MnGa35N36 (Cm) by r²SCAN => volume 11.4 Å^3/atom
NbSe2 (P6_3/mmc) by vdW-DF3-opt2 => calculated E_gap 0.00 eV; vs measured: band gap = 0 eV (a metal, no gap)